Calculated properties

When TiNi2Si2 (I4/mmm) is calculated with r2SCAN, the C11 is 223 GPa, the C12 is 132 GPa, the C13 is 155 GPa, the C33 is 306 GPa, the C44 is 79.2 GPa and the C66 is 103 GPa.

When C4H17N2O12P3Zn2 (Pc, #7) is calculated with r²SCAN+rVV10, the atomic volume is 9.0 Å³ per atom. Experiment gives it a volume of 9.29 Å³/atom (295 K, diffraction).

We ran r2SCAN on the Nb-Pd-Bi compound Nb2Pd9Bi (P4/mmm, #123) and found that its DOS at the Fermi level (SOC included) is 0.59 per eV per atom.

When Mg(SH)Cl (P63mc, #186) is calculated with r²SCAN+rVV10, the CBM effective mass is 0.44 m_e.

We ran r²SCAN+U on the lithium chromium fluoride LiCrF4 (P21/c, #14) and found that its c-axis electron effective mass is 1.9 m_e and its electron effective mass along [010] is 2.2 m_e.

We ran r2SCAN on the molybdenum ruthenium gallium boride Mo2Ru5GaB2 (P4/mbm, #127) and found that its color coordinate L* is 80, its redness (a*) is 2, its b* coordinate in CIELAB colour space is 0.00 and its C* is 2.

When the Pd-Cu-Au compound PdCu2Au2 (Cmc21, #36) is calculated with r2SCAN, the orbital-resolved DOS at EF for Pd 4d (eV⁻¹ per Pd atom) is 0.27, the orbital-resolved DOS at EF for Cu 3d (eV⁻¹ per Cu atom) is 0.13 and the orbital-resolved DOS at EF for Au 5d (eV⁻¹ per Au atom) is 0.092.

We ran r2SCAN on the Cr-Mn compound Cr5Mn (Cmmm, #65) and found that its C11 is 257 GPa, its C12 is 14.4 GPa, its C13 is 14.9 GPa, its C22 is 193 GPa, its C23 is -3.4 GPa and its C33 is 200 GPa.